Computed values

PBE run on TiSiC₂(11-20) surface (space group P3m1, trigonal), 4.8 Å thick film finished: surface energy per unit area = 2.1 J m⁻²
r²SCAN run on MgSe2O5 (space group Pbcn), neutral O vacancy (site 2 of 3), 32-atom cell finished: calculated max. energy gap near EF = 1.994 eV, calculated ε(lowest unoccupied) − ε(highest occupied) = 1.994 eV
LDA run on Ag₂GeS₃(100) surface (space group Cmc2₁, orthorhombic), 17.5 Å thick film (remark: doubtful: it includes the strain energy of another functional's geometry) finished: surface energy per unit area = 0.3 J m⁻²
PET-OMat-S (machine-learned potential) run on TaNiSi(110) surface (space group F-43m, cubic), 7.9 Å thick film finished: surface energy per unit area = 1.8 J m⁻²
PBEsol+D3(BJ) run on orthorhombic SrSnO3 (space group Pnma), (001) surface, 11.6 Å film finished: ionization potential = 5.9 eV; vs expt.: SrSnO3 (Pnma): ionisation energy = 8.024 eV (film, 11 nm, in situ UPS)
SCAN run on Cr3Si-type triniobium aluminide finished: density of states N(E) averaged over approximately EF ± 0.4 eV = 1.208 states/eV per atom
HSE06 run on BiSbSeTe₂, V_{Te}× (next to 2 Bi and 1 Sb) in a sheet, 20-atom simulation cell finished: calculated max. energy gap near EF = 0.871 eV, calculated ε(lowest unoccupied) − ε(highest occupied) = 0.871 eV
LAK run on perovskite MgGeO3 (space group Pnma), (001) surface, 7.4 Å film (remark: doubtful: it includes the strain energy of another functional's geometry) finished: surface energy per unit area = 1.5 J m⁻²
PBE+D3(BJ) run on TaMoS2Se2 (space group P-6m2), neutral Se-on-Mo antisite, 24-atom cell, from the pure elements finished: E_f = 4.8 eV
PBE run on gallium(III) nitride, V_{Ga}×, supercell of 36 atoms, under gallium-rich conditions finished: E_f = 7.0 eV
PBEsol run on FeB-type hafnium monosilicide(100) surface, 10.2 Å thick film finished: vacuum work function = 2.9 eV
PET-OMat-S (machine-learned potential) run on AuCuAl₄ (space group Cmme, orthorhombic) finished: cell volume per atom = 16 Å³ per atom
r²SCAN run on Ga₄Al₂P₃As₃ (space group P3m1, trigonal), Al_{P}× (site 3 of 3), 36-atom simulation cell, with respect to the elemental phases finished: E_f = 3.5 eV
MACE-MPA-0 (machine-learned potential) run on AlGa₃N₂P₂ (space group Pm, monoclinic) finished: GH = 44.37 GPa, E_VRH = 113.5 GPa, max. Γ phonon freq. (computed cell) = 462.6 1/cm, ΔH_mix relative to Ga₂NP (Pmn21) and Al₂NP (Pmn21) = -32.41 meV atom⁻¹, νH = 0.279, HV (empirical estimate) = 6.699 GPa
PBE run on PbCdSSe(11-20) surface (space group R3m, rhombohedral), 10.6 Å thick film finished: surface energy per unit area = 0.2 J m⁻²
LDA run on CoNiSi₄ (space group Pmmn, orthorhombic) finished: density of states N(E) averaged over approximately EF ± 0.4 eV = 0.184 states/eV per atom